{"compound": "AuGaBi2", "space_group": "P3m1, No. 156", "method": "PET-OMat-S (machine-learned potential)", "volume [Å3/atom]": 33.6}
{"compound": "RhPt", "space_group": "P4/mmm", "system": "-1.6% biaxial strain in the (110) plane", "method": "optB88-vdW", "volume [Å3/atom]": 14.8}
{"compound": "β-NaS", "method": "DFT-PBEsol", "volume [Å3/atom]": 21.6, "measured": "NaS (R-3m): volume 26.23 Å³/atom (diffraction)"}
{"compound": "Ti3GeO8", "space_group": "Pm, No. 6", "method": "DFT-PBEsol", "volume [Å3/atom]": 16.0}
{"compound": "B2 TiPd", "space_group": "Pm-3m, No. 221", "method": "PW91", "volume [Å3/atom]": 16.0, "measured": "volume 16.08 Å³/atom (diffraction)"}
{"compound": "LiPdGaH6", "space_group": "P-31c, No. 163", "method": "PET-MAD-S 1.6 (machine-learned potential)", "volume [Å3/atom]": 8.6}
{"compound": "Ge2ZrTiO6", "space_group": "I4mm, No. 107", "method": "DFT-PBEsol", "volume [Å3/atom]": 13.2}
{"compound": "AuNi2Sn", "space_group": "Fm-3m", "method": "revPBE", "volume [Å3/atom]": 15.3}
{"compound": "SbFeO3", "space_group": "R3m, No. 160", "method": "PET-OMat-S (machine-learned potential)", "volume [Å3/atom]": 13.8}
{"compound": "24R-SiC", "space_group": "R3m", "system": "-0.75% biaxial strain in the (0001) plane", "method": "MACE-MPA-0 (machine-learned potential)", "volume [Å3/atom]": 10.4, "measured": "unstrained SiC (24-layer polytype, R3m): volume 10.37 Å³/atom (diffraction)"}
{"compound": "Mn2Ta2O7", "space_group": "Fd-3m", "method": "PW91+U", "remark": "not the ground state", "volume [Å3/atom]": 12.7}
{"compound": "anti-Ruddlesden–Popper Ba4As2O", "space_group": "I4/mmm", "system": "+0.8% biaxial strain in the (100) plane", "method": "PBEsol+D3", "volume [Å3/atom]": 32.1}
{"compound": "VZr3N4", "space_group": "Cmmm, No. 65", "method": "PET-OMat-S (machine-learned potential)", "volume [Å3/atom]": 11.4}
{"compound": "Zr4MnAs", "space_group": "P4/mcc, No. 124", "method": "DFT-PBE", "volume [Å3/atom]": 19.8}
{"compound": "InGa3Se3S", "space_group": "P3m1", "system": "at 3 GPa", "method": "MACE-MPA-0+D3(BJ) (machine-learned potential)", "volume [Å3/atom]": 23.0}
{"compound": "hexagonal BN", "system": "+3.6% [1-100] uniaxial strain", "method": "r2SCAN+rVV10", "volume [Å3/atom]": 9.1, "measured": "unstrained BN (P63/mmc): volume 9.04 Å³/atom (diffraction)"}
{"compound": "VWO5", "space_group": "Pmc21, No. 26", "method": "SevenNet-0 (machine-learned potential)", "volume [Å3/atom]": 17.2}
{"compound": "Mn3Co3Sn2", "space_group": "Amm2, No. 38", "system": "-1% (001) biaxial strain", "method": "DFT-PBE", "volume [Å3/atom]": 13.7}
{"compound": "PbGeCO", "space_group": "R3m, No. 160", "method": "DFT-PBE", "volume [Å3/atom]": 16.8}
{"compound": "V2Se5", "space_group": "I4/mmm", "system": "at 1.5 GPa", "method": "DFT-PBE", "volume [Å3/atom]": 33.7}
{"compound": "Fe5Pt2Ni3", "space_group": "P2/m", "system": "at 12 GPa", "method": "DFT-PBEsol", "volume [Å3/atom]": 11.3}
{"compound": "ε-FeSi", "space_group": "P213", "method": "DFT-PBE", "volume [Å3/atom]": 11.1}
{"compound": "SnGePb4", "space_group": "P3m1, No. 156", "method": "DFT-r2SCAN", "volume [Å3/atom]": 37.5}
{"compound": "K2MnS2", "space_group": "Ibam, No. 72", "method": "MACE-MPA-0+D3(BJ) (machine-learned potential)", "volume [Å3/atom]": 26.8, "measured": "volume 27.06 Å³/atom (diffraction)"}